First-principles data

formula; symmetry; system; functional; remark; result; experimental value
trigonal copper(I) gallium oxide; P3m1, #156; -; DFT-LDA; -; magnetic moment per atom 0.00 μB per atom; -
rhombohedral LiAgCl2; R-3m, #166; -; GW (G0W0@PBEsol); -; calculated E_gap 4.36 eV; -
tetragonal CaPb2Zr3O9; P4mm, #99; -0.5% biaxial strain in the (001) plane; PET-MAD-S 1.6 (machine-learned potential); -; V/N 14.4 Å3/atom; -
InGaO3; R3c; +4.5% uniaxial strain along [0001], other dimensions held; DFT (r2SCAN); without LO-TO splitting; highest-frequency Γ mode without LO–TO splitting 620 cm^-1; -
rhombohedral Ru4PbSi3; R3, #146; -; r2SCAN+rVV10; -; calculated E_gap 0.00 eV; -
PbGeZrTiO6; Pmm2; on the lattice of SnPbZrTiO6; DFT (PBE); -; calculated E_gap 1.77 eV; -
tetragonal ordered W0.75Mo0.25Ge0.25Si1.75; I4mm, #107; -; SevenNet-0 (machine-learned potential); -; "GH 57.77 GPa; aggregate Young's modulus Y (VRH) 158.2 GPa; elastic constant C11 257.9 GPa; elastic constant C12 143.1 GPa; elastic constant C13 163.0 GPa; elastic constant C33 407.3 GPa"; -
cubic CsKTeCl6; F-43m, #216; +1.5% biaxial strain in the (111) plane; DFT (PBE); -; V/N 33.4 Å3/atom; -
monoclinic TaHf3Si3Ge; Pm, #6; -; WC; doubtful: the cells may differ in a second way, such as a distortion that only some of them made, so their differences needn't come from the stated change; electronic DOS in a window of about ±0.2 eV centered on the Fermi energy 0.388 states/eV per atom; -
orthorhombic ordered Ba0.5Sr0.5TiO3; Pmm2, #25; -; PET-OMat-S (machine-learned potential); -; E − E(Imm2 ordering) -2.649 meV atom⁻¹; -
monoclinic CaGa4O7; C2/c, #15; -1% uniaxial strain along [001]; PET-MAD-S 1.6 (machine-learned potential); -; V/N 13.5 Å3/atom; unstrained CaGa4O7 (C2/c): volume 13.36 Å³/atom (diffraction)
tetragonal CsP4F13; I-4, #82; -; DFT (PBEsol); -; "hole conductivity effective mass (directional harmonic mean) 3.785 m_0; elastic constant C11 9.05 GPa; elastic constant C12 7.94 GPa; elastic constant C13 5.72 GPa; elastic constant C33 11.56 GPa; elastic constant C44 3.03 GPa"; -